beryllium zinc sulfide BeZnS2 in #115, -1.2% uniaxial strain along [001] | DFT (PBEsol) | average volume per atom 16 A^3/atom
Au-Pd-Sn compound Au2PdSn in #187 | MACE-MPA-0 (machine-learned potential) | average volume per atom 22 A^3/atom
wurtzite AlN in P63mc, +1% biaxial strain in the (0001) plane | MEAM (force field) | average volume per atom 11 A^3/atom; vs experiment: unstrained AlN (P63mc): volume 10.43 Å³/atom (diffraction)
rock-salt SnAs in #225 | DFT (PBE) | average volume per atom 24 A^3/atom